Computed values

The (10-1) face of (CO2)(TeF6) (P-1) was studied in r2SCAN+rVV10, where its surface energy equals 0.1 J/m2.
The (010) surface of Cu3TiO4 (P2/m) was studied in r2SCAN+U, where its surface energy equals 0.9 J/m2.
Within r2SCAN meta-GGA, barium monosulfide (Pm-3m) is found to have a volume of 28 Å³/atom. In experiments on BaS (Fm-3m), the volume is 32.58 Å³/atom (diffraction).
SnTaS3 (P-1) was studied in r2SCAN+rVV10, where its bulk modulus equals 38 GPa.
FeNi2Zn (P4/mmm) was studied in r2SCAN meta-GGA, where its net moment equals 1.0 μB/atom.
Y6Zr3N8F2 (R-3m) was studied in DFT-LDA, where its volume equals 13 Å³/atom.
Within HSE06 hybrid DFT, Ba2BiI (R-3m) is found to have a volume of 48 Å³/atom.
Within r2SCAN+rVV10, valentinite (antimony sesquioxide) is found to have a net moment of 0.0 μB/atom.